Task: estimate the HSE06+D3 result for Ga2SeS2 (R3m).
Answer: calculated band gap 1.7 eV

Q: What does r2SCAN give for Ba2Re2O9 (Pnma)?
A: The calculated band gap is 2.6 eV.

Q: What does DD-RSH-CAM with spin-orbit coupling give for Li2MgZnAs2 (P-4m2)?
A: The calculated band gap is 1.9 eV.

Q: What does r2SCAN give for Ni11O12 (P-3m1)?
A: The calculated band gap is 0.0 eV.

Task: estimate the HSE06 result for KCuS2 (P4/mbm).
Answer: calculated band gap 1.5 eV

Task: estimate the HSE06 result for PdPtS2 (P42/m).
Answer: calculated band gap 0.9 eV

Task: estimate the r2SCAN result for MgInGa2 (P4/mmm).
Answer: calculated band gap 0.0 eV

Task: estimate the r2SCANh result for Tl3MoNF5 (P1).
Answer: calculated band gap 2.5 eV

Task: estimate the r2SCAN result for Fe3Co2Ir3 (P4mm).
Answer: calculated band gap 0.0 eV

Q: What does HSE06 give for CoV2Se4 (C2/m)?
A: The calculated band gap is 0.9 eV.

Q: What does r2SCAN give for Y3SbO3 (Pnma)?
A: The calculated band gap is 0.6 eV.

Task: estimate the an optimally tuned hybrid with spin-orbit coupling result for Sr2Br3F13 (P-1).
Answer: calculated band gap 9.3 eV

Task: estimate the PBE0 result for AlSi3C3N (P3m1).
Answer: calculated band gap 4.3 eV

Task: estimate the r2SCAN result for MnAg3 (P4/mmm).
Answer: calculated band gap 0.0 eV

Q: What does r2SCAN give for Sn24O47 (Amm2) (ISPIN = 1)?
A: The calculated band gap is 1.3 eV.

Q: What does HSE06 give for LiCuIn2Te4 (I-4)?
A: The calculated band gap is 1.5 eV.

Q: What does r2SCANh give for ScNb3O6 (R-3c)?
A: The calculated band gap is 1.9 eV.

Task: estimate the HSE06 result for HXeF (R3m).
Answer: calculated band gap 5.3 eV

Q: What does DD-r2SCANH give for Al2SiO5 (Imm2)?
A: The calculated band gap is 9.3 eV.
Experimentally, Al2SiO5 (Pnma) has a band gap of 9.1 eV (single crystal, XPS valence edge plus core-level electron energy loss onset).

Task: estimate the HSE06 result for Zn2CoGa3O8 (R-3m).
Answer: calculated band gap 4.2 eV

Q: What does PBEsol give for Zr3TiN4 (P-6m2)?
A: The calculated band gap is 0.0 eV.

Task: estimate the HSE06 result for CsCuGeTe3 (P4cc).
Answer: calculated band gap 1.4 eV

Task: estimate the HSE06 result for Zn3H2I4 (Fdd2).
Answer: calculated band gap 4.3 eV

Task: estimate the r2SCAN result for Sc3FeC4 (Immm).
Answer: calculated band gap 0.0 eV
As measured, it has a band gap of 0 eV (a metal, no gap).